Task: estimate the PBEsol result for CoNiAl6 (space group P-6m2).
Answer: near-Fermi-level density of states (DOS, window half-width ≈ 0.4 eV) 0.344 states/eV per atom

Task: estimate the MGGAC result for a thin film exposing the (100) face of NiSiSe (around 8 angstroms thick, outermost selenium swapped out for tellurium) (remark: doubtful: the gap is so narrow that the bands may be crossed or inverted).
Answer: calculated band-gap energy 0.11 eV

Q: What does PBEsol give for a (10-10)-oriented hcp Ba surface (7.5 Å thick)?
A: The near-Fermi-level density of states (DOS, window half-width ≈ 0.2 eV) is 2.317 states/eV per atom.

Task: estimate the r2SCAN result for a cadmium substitutional on gallium (Cd(Ga)) in Sc3Rh4Ga (space group R-3m) (1 out of 4).
Answer: substitutional energy 1.02 eV

Task: estimate the OFR2 result for BaZnAl2 (space group R-3m).
Answer: near-Fermi-level density of states (DOS, window half-width ≈ 0.2 eV) 0.581 states/eV per atom and average Fermi velocity 4.724 10⁵ m/s

Task: estimate the EAM (force field) result for Fe3W (space group Pm-3m).
Answer: volume 12.2 Å³ per atom

Task: estimate the TPSS result for Br substituting for Se (next to 3 Ag and 1 Cr) in SrAgCrSe3 (space group P21/m) (16.7% Br).
Answer: net magnetic moment of the simulation cell (spin only) 7 μB and maximum atom-resolved spin moment 3.420 μB

Q: What does PBEsol+DMFT give for a 2D sheet of Mg2MnI6 (space group P-31m) (2 layers thick)?
A: The largest persistent d-electron local moment in the paramagnet is 4.869 μB and the maximum instantaneous local moment of a d shell is 4.882 μB.

Task: estimate the r2SCAN result for a (110)-oriented MgMnAu2 surface (space group P4/mmm) (11.3 Å thick).
Answer: near-Fermi-level density of states (DOS, window half-width ≈ 0.2 eV) 0.371 states/eV per atom, near-E_F spin polarization -19.18 % and maximum atom-resolved spin moment 4.323 μB

Q: What does PBEsol give for a (001)-oriented PdAgF4 surface (space group P21/c) (5.6 Å thick) (remark: doubtful: a missing or small moment may come from starting with too little spin, or none)?
A: The calculated band-gap energy is 0.00 eV.

Q: What does PBEsol give for a (110)-oriented TiVC surface (space group I41md) (4.3 Å thick)?
A: The specific surface energy is 2.22 J m⁻².

Task: estimate the rev-vdW-DF2 result for a neutral C-on-B antisite (next to 2 B and 1 C) in LuB2C (space group Pbam) (32-atom cell).
Answer: near-Fermi-level density of states (DOS, window half-width ≈ 0.4 eV) 0.188 states/eV per atom

Task: estimate the MACE-MPA-0 (machine-learned potential) result for a neutral Ga-on-Pd antisite (site 1 of 3) in La2Pd3NiGa2 (space group P3m1) (32-atom cell, from the pure elements).
Answer: defect formation enthalpy ΔH_f 0.56 eV

Q: What does PBEsol give for a (100)-oriented Sn2MnTe4 surface (space group C2/m) (13.5 Å thick)?
A: The near-Fermi-level density of states (DOS, window half-width ≈ 0.2 eV) is 0.420 states/eV per atom, the near-E_F spin polarization is 28.70 % and the maximum atom-resolved spin moment is 3.690 μB.

Task: estimate the r2SCAN result for the (110) surface of Ta2NbRu2Cu (space group P4mm) (8.5 Å film).
Answer: E_vac − E_F 4.42 eV

Q: What does PBEsol give for a neutral fluorine interstitial defect (F(i)) in AcIrCoO6 (space group P312) (supercell of 27 atoms)?
A: The displacement d_max of the most displaced host atom is 0.695 Å.

Q: What does LDA give for NbMo2S2Se4 (space group Cm)?
A: The near-Fermi-level density of states (DOS, window half-width ≈ 0.2 eV) is 0.400 states/eV per atom.

Q: What does PET-OMat-S (machine-learned potential) give for a gallium substitutional on zinc (Ga(Zn)) (site 2 of 3) in Ca5Zn3 (space group Fmmm) (1 out of 12)?
A: The substitutional energy is -0.39 eV.

Task: estimate the HSE06 result for La3Ni4Ga2 (space group C2/m).
Answer: calculated band-gap energy 0.00 eV

Q: What does HSEsol give for a germanium substitutional on tin (Ge(Sn)) in Mg3RuPd2Sn3 (space group P-62m) (1 out of 9)?
A: The near-Fermi-level density of states (DOS, window half-width ≈ 0.4 eV) is 0.322 states/eV per atom.

Task: estimate the SCAN result for Fe substituting for Ge in α-quartz GeO2 (space group P3121) (1 in 9).
Answer: net magnetic moment of the simulation cell (spin only) 4 μB and maximum atom-resolved spin moment 3.216 μB

Task: estimate the r2SCAN result for Au3SnBiSb (space group Cmcm).
Answer: mean interatomic distance between bismuth and its 6 nearest neighbouring atoms 2.907 Å

Task: estimate the r²SCANh result for Li2MgCd3Sc2Te8 (space group C2) (remark: doubtful: it includes the strain energy of another functional's geometry).
Answer: ΔE_mix vs. I-42m LiCd2ScTe4 and I-42m LiMg2ScTe4 0.188 meV per atom

Task: estimate the rVV10 result for In substituting for W in WMo3Se7Te (space group P3m1) (1 in 4).
Answer: substitutional energy 3.79 eV

Q: What does r2SCAN give for the neutral tantalum vacancy (V(Ta)) (site 2 of 3) in TiTa5C3 (space group R3) (supercell of 36 atoms)?
A: The mean radial displacement of the defect's first coordination shell (positive outward) is 0.071 Å and the displacement d_max of the most displaced host atom is 0.085 Å.

Q: What does r²SCAN+D3(BJ) give for the neutral potassium vacancy (V(K)) (4-fold site) in K3TcC4N4O2 (space group P-1) (supercell of 28 atoms)?
A: The calculated largest energy gap near the Fermi level is 2.107 eV and the calculated energy of the lowest unoccupied state relative to the highest occupied state is 0.000 eV.

Q: What does r²SCAN+D3(BJ) give for a 2D sheet of 3R-InSe (1-layer-thick film)?
A: The electron affinity χ is 4.20 eV.
Experiment gives InSe (layered, R3m) an electron affinity of 4.45 eV (few layers).

Task: estimate the WC result for a (101)-oriented Ti4RuPd surface (space group P4/mmm) (11.7 Å thick).
Answer: E_vac − E_F 2.87 eV

Q: What does PBEsol give for the neutral oxygen vacancy (V(O)) in CaCoTeO6 (space group P312) (supercell of 27 atoms)?
A: The near-Fermi-level density of states (DOS, window half-width ≈ 0.4 eV) is 0.465 states/eV per atom, the near-E_F spin polarization is -44.13 %, the net magnetic moment of the simulation cell (spin only) is 2.999 μB and the maximum atom-resolved spin moment is 1.597 μB.

Q: What does r²SCAN+D3(BJ) give for a neutral Ti vacancy in TiTaNb2C3 (space group R3m) (28-atom cell)?
A: The near-Fermi-level density of states (DOS, window half-width ≈ 0.4 eV) is 0.353 states/eV per atom.

Task: estimate the r2SCAN result for Ta3WMo2 (space group Cmmm).
Answer: formation energy -0.09 eV/atom

Task: estimate the HSE12 result for a (11-20)-oriented ScVB4 surface (space group P6/mmm) (9.1 Å thick).
Answer: calculated band-gap energy 0.00 eV